{"compound": "ZnLiPS4", "space_group": "I-4, no. 82", "method": "PBEsol", "calculated smallest direct gap [eV]": 3.029}
{"compound": "K2Li2AsBr", "space_group": "R3m", "system": "at 1 GPa", "method": "HSEsol", "calculated smallest direct gap [eV]": 0.873}
{"compound": "W2AlLiO8", "space_group": "P2, no. 3", "method": "PBEsol", "calculated smallest direct gap [eV]": 3.127}
{"compound": "PbSeO3", "system": "sheet, -1.5% biaxial strain in its plane", "method": "PBE0@PBE", "calculated smallest direct gap [eV]": 5.835}
{"compound": "ZrAl2SrO6", "space_group": "Imm2, no. 44", "method": "PBE", "calculated smallest direct gap [eV]": 3.492}
{"compound": "CaBaF2Br2", "space_group": "R3m, no. 160", "method": "LDA", "calculated smallest direct gap [eV]": 4.407}
{"compound": "ScInN2", "space_group": "P3m1", "system": "-1% biaxial strain in the (0001) plane", "method": "GW (G0W0 from PBE)", "calculated smallest direct gap [eV]": 2.152}
{"compound": "Al2TeSe", "space_group": "R3m, no. 160", "method": "PBE0", "calculated smallest direct gap [eV]": 2.719}
{"compound": "CdHgSSe", "space_group": "P3m1", "method": "PBE0", "calculated smallest direct gap [eV]": 1.135}
{"compound": "Ga4Te3S", "space_group": "P3m1, no. 156", "system": "biaxial ε∥ = -2%, (0001) plane", "method": "PBE+D3", "calculated smallest direct gap [eV]": 0.601}
{"compound": "InKClBr", "space_group": "P4mm, no. 99", "method": "HSE06@PBE", "calculated smallest direct gap [eV]": 3.671}
{"compound": "B4SbP3", "space_group": "P-43m, no. 215", "method": "PW91", "calculated smallest direct gap [eV]": 0.929}
{"compound": "AlGa5P3As3", "space_group": "Cm, no. 8", "system": "under uniaxial strain of +2% in the [100] direction", "method": "PBE", "calculated smallest direct gap [eV]": 1.063}
{"compound": "Ga3InO6", "space_group": "Cm, no. 8", "method": "B3LYP", "calculated smallest direct gap [eV]": 3.706, "experiment": "In0.5Ga1.5O3 (alloy, monoclinic beta-Ga2O3 type (dominant), C2/m): band gap = 4.55 eV (film)"}
{"compound": "WSSe", "system": "two-dimensional (2D) nanosheet, in-plane strain: -1.2%, biaxial", "method": "PBEsol", "calculated smallest direct gap [eV]": 2.010}
{"compound": "TaVSe5", "space_group": "Pm", "system": "+1% biaxial strain in the (001) plane", "method": "LDA", "calculated smallest direct gap [eV]": 0.418}
{"compound": "CdP2", "space_group": "I4122, no. 98", "system": "sheared by +3% between the [110] and [001] axes", "method": "PBEsol", "calculated smallest direct gap [eV]": 1.484, "experiment": "unstrained CdP2 (P43212): band gap = 2.02 eV (single crystal, 293 K)"}
{"compound": "InAl3N4", "space_group": "Pm-3m, no. 221", "system": "P = 3 GPa", "method": "HSE06@PBE", "calculated smallest direct gap [eV]": 4.845}
{"compound": "SnCdO2", "space_group": "Aem2", "method": "HSE06@PBE", "calculated smallest direct gap [eV]": 2.375}
{"compound": "berthierite (FeSb2S4)", "space_group": "Pnma", "system": "-2.4% uniaxial strain along [100]", "method": "r²SCAN", "remark": "doubtful", "calculated smallest direct gap [eV]": 0.989}
{"compound": "Y3AlO6", "space_group": "R3", "method": "LDA", "calculated smallest direct gap [eV]": 4.633}
{"compound": "AlGa3InPAs4", "space_group": "Cm, no. 8", "method": "HSE06@PBE", "calculated smallest direct gap [eV]": 1.273}
{"compound": "Bi5SbSeTe8", "system": "sheet, +2% biaxial strain in its plane", "method": "HSE06@PBE", "calculated smallest direct gap [eV]": 1.240}
{"compound": "TiHf4O10", "space_group": "C2/m, no. 12", "method": "PBEsol", "calculated smallest direct gap [eV]": 1.939}
{"compound": "HfSnGe4Si2O16", "space_group": "C2/m", "system": "+1.5% shear strain between [001] and [010]", "method": "HSE06@PBE", "calculated smallest direct gap [eV]": 4.021}
{"compound": "ZnCdSSe", "space_group": "P3m1, no. 156", "system": "biaxial ε∥ = -1%, (0001) plane", "method": "PBEsol+U", "calculated smallest direct gap [eV]": 0.626, "experiment": "Cd0.5Zn0.5S0.5Se0.5 (wurtzite, P63mc): band gap = 2.43 eV (film, 300 K, optical transmission)"}
{"compound": "CdMgCl4", "system": "two-dimensional (2D) nanosheet, -2% in-plane uniaxial strain perpendicular to the shortest lattice vector", "method": "HSE06@PBE", "calculated smallest direct gap [eV]": 5.794}
{"compound": "SnGe3O8", "space_group": "Immm", "system": "-1.2% uniaxial strain along [010]", "method": "HSE06@PBE", "calculated smallest direct gap [eV]": 3.086}
{"compound": "BiSb3Te6", "system": "two-dimensional (2D) nanosheet", "method": "PW91", "calculated smallest direct gap [eV]": 0.930}
{"compound": "ZrMoO5", "space_group": "Pm", "method": "PBE0@PBE", "calculated smallest direct gap [eV]": 3.406}
{"compound": "InTe", "space_group": "P-6m2, no. 187", "system": "lattice parameters set to InSe values", "method": "HSE06@PBE", "calculated smallest direct gap [eV]": 1.671, "experiment": "unstrained InTe (I4/mcm): band gap = 0.22 eV (polycrystal, optical absorption)"}
{"compound": "Al2GaN3", "space_group": "C222, no. 21", "system": "P = 7.5 GPa", "method": "HSE06@PBE", "calculated smallest direct gap [eV]": 4.748, "experiment": "Al2GaN3 (alloy, P63mc): band gap = 4.87 eV (film, optical transmittance and reflectance)"}